Computed values

When F3GeH (No. 160) is calculated with rev-vdW-DF2, the formation energy is -1.8 eV per atom.
When Co2Be (Fd-3m) is calculated with DFT (r2SCAN), the formation energy is 0.0 eV per atom.
When Ba3O10Ti3 (No. 123) is calculated with DFT-PBE, the formation energy is -2.8 eV per atom.
We ran DFT-PBE on Li3Nb4O8 (P2/m) (no spin) and found that its formation energy is -2.4 eV per atom.
When BrIPt (No. 7) is calculated with r2SCAN+D4, the formation energy is -0.2 eV per atom.
We ran DFT (r2SCAN) on Lu3Os (No. 62) and found that its formation energy is -0.3 eV per atom.
We ran r2SCAN+U on MnO4ScTi (No. 74) and found that its formation energy is -3.0 eV per atom.
When K4NbO12Sb3 (No. 166) is calculated with DFT (r2SCAN), the formation energy is -2.0 eV per atom.
When Cs2I6Mn (No. 225) is calculated with r2SCAN+U+rVV10, the formation energy is -1.1 eV per atom.
When Nb3Pd (No. 65) is calculated with DFT (r2SCAN), the formation energy is -0.2 eV per atom.
We ran DFT (r2SCAN) on PtZr2 (No. 62) (no spin) and found that its formation energy is -0.8 eV per atom.
We ran r2SCAN+U on F3OV2 (No. 4) and found that its formation energy is -2.9 eV per atom.
When AsBaMnSb (No. 129) is calculated with DFT (r2SCAN), the formation energy is -0.9 eV per atom.
When chromium(II) hydride (No. 62) is calculated with DFT-PBEsol, the formation energy is 0.0 eV per atom.
When Zr4Al11 (I4/mmm) is calculated with DFT (r2SCAN), the formation energy is -0.5 eV per atom.
We ran r2SCAN+rVV10 on BeCu2Mn2P2 (No. 63) and found that its formation energy is -0.3 eV per atom.
Experiment gives HfMo2 (Fd-3m) a formation enthalpy of -0.06633 eV/atom (powder, high-temperature direct synthesis calorimetry). When HfMo2 (Fd-3m) is calculated with DFT (r2SCAN), the formation energy is -0.2 eV per atom.
When Nb12Re5S2 (No. 139) is calculated with r2SCAN+rVV10, the formation energy is -0.4 eV per atom.
We ran r2SCAN+U on Li2Mn2O5 (No. 12) and found that its formation energy is -2.1 eV per atom.
We ran DFT (LDA) on AsMnV (No. 189) and found that its formation energy is -0.3 eV per atom.
When Ca3CdPb2 (No. 65) is calculated with DFT-PBE, the formation energy is -0.5 eV per atom.
We ran r2SCAN+U on CrF6K2Na (No. 123) and found that its formation energy is -3.1 eV per atom.
We ran DFT-PBE on Cs6I2Sn (No. 225) and found that its formation energy is -0.5 eV per atom.
When Ca4O9U2 (No. 9) is calculated with DFT (r2SCAN), the formation energy is -3.5 eV per atom.
We ran r2SCAN+rVV10 on CsNaCl2 (Fm-3m) and found that its formation energy is -2.0 eV per atom.
When barium ditelluride (No. 140) is calculated with rev-vdW-DF2, the formation energy is -1.2 eV per atom.
When NbIn4S2 (P3m1) is calculated with DFT (r2SCAN), the formation energy is -0.6 eV per atom.
When Ba2Br6Sn (No. 62) is calculated with HSEsol, the formation energy is -1.9 eV per atom.
Measurements on MnF3 (C2/c) find a formation enthalpy of -1071 kJ/mol (298.15 K). When manganic fluoride (No. 149) is calculated with r2SCAN+U, the formation energy is -2.7 eV per atom.
We ran r2SCAN+rVV10 on Br3CdTl (No. 62) and found that its formation energy is -1.0 eV per atom.
When ClLi3S (No. 160) is calculated with DFT (r2SCAN), the formation energy is -1.7 eV per atom.
When BiCs2F6Li (No. 225) is calculated with DFT (r2SCAN), the formation energy is -2.9 eV per atom.